{"compound": "CoNiTiSnO6", "space_group": "R3", "method": "rigid-ion Morse (force field)", "volume [Å^3/atom]": 10.9}
{"compound": "vacancy-ordered double perovskite Rb2SnCl6", "space_group": "No. 225", "method": "SevenNet-0 (machine-learned potential)", "E_form [eV atom⁻¹]": -1.58, "measured": "formation enthalpy = -1.761 eV/atom (single crystal, 298 K)"}
{"compound": "(110) zinc blende AlN surface", "system": "13.9 Å film", "method": "HSE", "theoretical lowest direct bandgap [eV]": 4.101, "measured": "AlN (F-43m): smallest direct gap = 5.93 eV (film, spectroscopic ellipsometry)"}
{"compound": "(11-20) trigonal SrMg2N2 surface", "space_group": "No. 164", "system": "3.6 Å film", "method": "rSCAN", "E_vac − E_VBM [eV]": 3.27}
{"compound": "HfVS4", "space_group": "P2/m", "system": "sheet, 1 layer", "method": "GGA-PBE", "E_vac − EF [eV]": 5.87}
{"compound": "monoclinic ZrTiSe3Te", "space_group": "No. 6", "system": "ultrathin sheet, 5 layers", "method": "DFT-LDA", "remark": "doubtful", "E_vac − EF [eV]": 5.31}
{"compound": "CoNiGeSi", "space_group": "Pmm2", "system": "(110) surface, 6.7 Å film", "method": "r²SCAN", "E_vac − EF [eV]": 4.75}
{"compound": "VCrMo2N4", "space_group": "P-3m1", "system": "(11-20) surface, 7.0 Å film", "method": "GGA-PBE", "remark": "doubtful", "mean density of states in a window of roughly ±0.2 eV centred on EF [states/eV per atom]": 0.718}